crystal & symmetry & system & functional & remark & result & measured \\
\hline
PtLaAs & P$\bar{6}$m2, no. 187 & (11$\bar{2}$0) slab, 4.3 Å thin film & DFT (PBEsol) & - & surface energy 1.27 J/m² & - \\
AlGa$_6$YN$_8$ & P$\bar{4}$2m, no. 111 & neutral N-site vacancy (V$_\text{N}$) (next to 3 Ga and 1 Y), 32-atom supercell, referenced to the pure elements & DFT (PBEsol) & - & defect formation energy 2.80 eV & - \\
GaPt$_2$La & Pnma, no. 62 & Pd-for-Pt substitution (Pd$_\text{Pt}$) (5-fold site), 1 out of 16 & BEEF-vdW & - & near-Fermi-level density of states (DOS, window half-width ≈ 0.4 eV) 0.523 states/eV per atom & - \\
Pt$_6$CrY & P4/mmm, no. 123 & - & HSE06 hybrid DFT & - & max. atomic spin moment m$_s$ 3.465 μB & - \\
WSTe & - & ultrathin sheet & HISS & - & theoretical widest gap in the density of states around E$_F$ 1.829 eV; theoretical occupied-unoccupied gap 1.829 eV & - \\
PoSe & P4/mmm, no. 123 & - & MS-B86bl & - & cell volume per atom 30.4 Å3/atom & - \\
VScO$_4$ & Cmcm, no. 63 & - & DFT (PBEsol) & - & cell volume per atom 13.0 Å3/atom & VScO4 (I41/amd): volume = 11.72 Å³/atom (diffraction) \\
Ga$_3$PSb$_2$ & P3m1, no. 156 & (11$\bar{2}$0) slab, 8.3 Å thin film & r2SCAN meta-GGA & doubtful: it includes the strain energy of another functional's geometry & surface energy 0.52 J/m² & - \\
Ni$_6$Co$_6$RuFe & Amm2, no. 38 & - & SevenNet-0 (machine-learned potential) & - & transverse wave speed c$_T$ in a polycrystalline solid 2.462 km/s; θ$_D$ from elastic constants 370.6 K & - \\
Y5Ir2 & C2/c & (001) surface, 7.1 Å film & DFT (PBEsol) & - & work function Φ 3.22 eV & - \\
AlPt$_2$MgCa & I$\bar{4}$m2, no. 119 & (1 0 0) slab, 10.2 Å thin film & HSE06 hybrid DFT & - & work function Φ 3.67 eV & - \\
In3Ga3As4Sb2 & Pm & Te substituting for As (site 4 of 4), 1 in 8 & DFT (PBEsol) & doubtful & ΔE$_{sub}$ 0.18 eV & - \\
Pd2AgSn & P4/mmm & neutral Ag vacancy, 32-atom cell, from the pure elements & r2SCAN meta-GGA & doubtful: it relaxed to a cell whose proportions differ from the given one's by over 8% & defect formation energy 0.67 eV & - \\
EuBi2O4Br & P4/mmm & Ti substituting for Eu, 1 in 4 & HSE06 hybrid DFT & doubtful: the run may have ended in a false, metastable or unconverged electronic or spin state & near-Fermi-level density of states (DOS, window half-width ≈ 0.4 eV) 0.194 states/eV per atom; spin polarization near the Fermi level 65.70 %; total spin moment m$_s$ of the cell 18.65 μB; max. atomic spin moment m$_s$ 6.234 μB & - \\
AgY$_2$Mg & P4/mmm, no. 123 & - & DFT (PBEsol) & - & lowest zone-center optical phonon frequency (negative if imaginary) 91.66 cm-1 & - \\
ScTi2Ru3 & P4/mmm & (101) surface, 11.7 Å film & r²SCAN+SOC & - & work function Φ 3.65 eV & - \\